Computed values

rev-vdW-DF2 predicts that ZnSn5Mg2O8 in No. 99 has a calculated lowest direct band-gap energy E_dir of 0.916 eV.

HSE06 gives AlGaZn2La in No. 44 (+1% biaxial strain in the (001) plane) a calculated band gap Eg of 0.00 eV.

sX-LDA gives BiLiBa in No. 194 a calculated lowest direct band-gap energy E_dir of 0.770 eV.

HSE06 gives MnRh2In in P4/mmm (+2% biaxial strain in the (001) plane) a net magnetization of 1.23 Bohr magnetons per atom.

GLLB-SC predicts that scandium(III) selenide in No. 70 (-2% biaxial strain in the (001) plane) has a calculated lowest direct band-gap energy E_dir of 1.422 eV. Experiment gives unstrained Sc2Se3 (Fddd) a band gap of 2.13 eV.

PBEsol predicts that SnIn2Co2Sb in No. 160 has a K0 of 102 GPa.

MS0 predicts that Ti3TaC2Si2 in No. 25 has a DOS within ~0.2 eV of EF of 0.485 states/eV per atom.

PET-OMAD-S+D3(BJ) (machine-learned potential) predicts that C20H19NO4 in No. 2 has a cell volume per atom of 9.2 Å³ per atom. Measurements on it find a volume of 9.79 Å³/atom (173 K, diffraction).

PBEsol gives AgRhP2O8 in No. 12 (+1% biaxial strain in the (001) plane) a net magnetization of 0.01 Bohr magnetons per atom.

MACE-MPA-0 (machine-learned potential) predicts that CaSrO4 in No. 5 has a K0 of 86 GPa.

PBEsol predicts that Nb2TaC3 in No. 71 (at 3 GPa) has a DOS within ~0.2 eV of EF of 0.326 states/eV per atom.

MS1 predicts that Cu2Pt9Cr in No. 123 (remark: doubtful: it includes the strain energy of another functional's geometry) has a ΔHf of -0.21 eV/atom.